DFT results

Within PBEsol+SOC, rock-salt LaN (space group Fm3̄m) (under biaxial strain of +1% in the (001) plane) is found to have an energy relative to the unstrained cell of 2.350 meV/atom and a mean in-plane stress, positive in tension of 2.200 GPa.
Within PET-OMat-S+D3(BJ) (machine-learned potential), SnTiBa₂O₆ (space group P4/mmm) (under biaxial strain of +1% in the (100) plane) is found to have a volume of 13.8 Å³/atom.
Within GGA-PBEsol, Ba2ZrTiO6 (space group Fm-3m) is found to have a static permittivity of 106.9.
CdPbTe₂ (space group C2/m) (under biaxial strain of -1% in the (001) plane) was studied in GGA-PBE, where its longest distance from Cd to its first shell of neighbours equals 3.157 Å and its strain normal to the (001) plane equals 0.921 %.
TaSiC₂ (space group P6₃mc) was studied in PET-OMat-S (machine-learned potential) (remark: without LO-TO splitting), where its top optical phonon equals 722 cm-1.
Ni₆BSi₂ (space group P6̄2m) (under biaxial strain of +1.6% in the (101̄0) plane) was studied in GGA-PBEsol, where its lattice constant c equals 2.858 Å, its density equals 7.615 g/cm³, its mean distance to the nearest neighbour equals 2.209 Å, its shortest distance from Si to its first shell of neighbours equals 2.312 Å, its longest distance from Si to its first shell of neighbours equals 2.386 Å and its strain normal to the (10-10) plane equals -1.663 %. As measured, unstrained Ni6BSi2 (Fe2P type, P-62m) has a = 6.105, c = 2.895 Å.
ZrSc₂N₂S₂ (space group P6̄m2) (in the In₂ZrN₂S₂ lattice) was studied in HSEsol, where its calculated band gap equals 1.52 eV.
Within DFT-LDA, Al₂Ga₄P₃Sb₃ (space group Pmm2) is found to have an energy relative to the P-4m2 order with 44% unlike pairs of -0.131 meV/atom.
Within GGA-PBEsol, open-framework Si (Si24) (under biaxial strain of -1.5% in the (001) plane) is found to have a calculated smallest direct gap of 0.463 eV. Experimentally, unstrained Si (Cmcm) has a smallest direct gap of 1.39 eV (powder, optical absorption edge).
ordered K₀.₅Li₀.₅BiO₃ (space group R3) was studied in MACE-MPA-0 (machine-learned potential) (remark: without LO-TO splitting), where its top optical phonon equals 641 cm-1.
Within MACE-MPA-0+D3(BJ) (machine-learned potential), Sc2BiAlO6 (space group R3) is found to have a volume of 12.0 Å³/atom.
Sn₂Cu₃Ag₃ (space group Amm2) (under biaxial strain of +1% in the (010) plane) was studied in GGA-PBE, where its density of states within about 0.2 eV of the Fermi level equals 0.295 states/eV per atom and its mean in-plane stress, positive in tension equals 0.882 GPa.
Ni₂CoMn (space group Pmmm) (under biaxial strain of -0.8% in the (001) plane) was studied in GGA-PBEsol (remark: not the ground state), where its net moment equals 1.32 μB/atom.
Within GGA-PBEsol, AlTaO4 (space group Pbcn) is found to have a volume of 10.0 Å³/atom. When AlTaO4 (Pbcn) is measured, the volume is 10.06 Å³/atom (diffraction).
Within DFT-LDA, NiO₂ (space group Fd3̄m) is found to have an energy of formation of -0.93 eV/atom.
Within r2SCAN meta-GGA, β′-AgZn (space group Pm3̄m) is found to have a density of states within about 0.2 eV of the Fermi level of 0.234 states/eV per atom.
Sc₃Y₂BN₆ (space group P3m1) was studied in GGA-PBEsol, where its volume equals 11.2 Å³/atom.
Within HSE06@PBE, a 2D sheet of MoTe₂ is found to have an electron affinity of 3.28 eV.
Within GGA-PBE, LaTiO₃ (space group R3̄) is found to have a volume of 14.0 Å³/atom. As measured, LaTiO3 (Pm-3m) has a volume of 12.05 Å³/atom (diffraction).
Within RPBE, BaPtIn (space group P-6m2) is found to have a calculated band gap of 0.00 eV.
B2 IrAl (space group Pm-3m) was studied in DFT-LDA, where its density equals 13.78 g/cm³, its mean distance to the nearest neighbour equals 2.579 Å, its lattice constant a equals 2.978 Å and its mean distance from the Ir site to its 8 nearest neighbours equals 2.579 Å. In experiments on it, the density is 13.709 g/cm³ (X-ray) and a = 2.985 Å (B2).
Within MACE-MPA-0+D3(BJ) (machine-learned potential), ordered W₀.₅Mo₀.₅STe (space group P6̄m2) (external pressure of 2 GPa) is found to have a lowest optical phonon at the zone centre (negative if imaginary) of 20.49 cm⁻¹.
wurtzite SnC was studied in WC, where its volume equals 15.9 Å³/atom.
Ni₃RuGe₄ (space group Pm) (+3.6% [001] uniaxial strain) was studied in GGA-PBEsol, where its longest distance from Ni to its first shell of neighbours equals 2.936 Å and its mean transverse strain equals -1.120 %.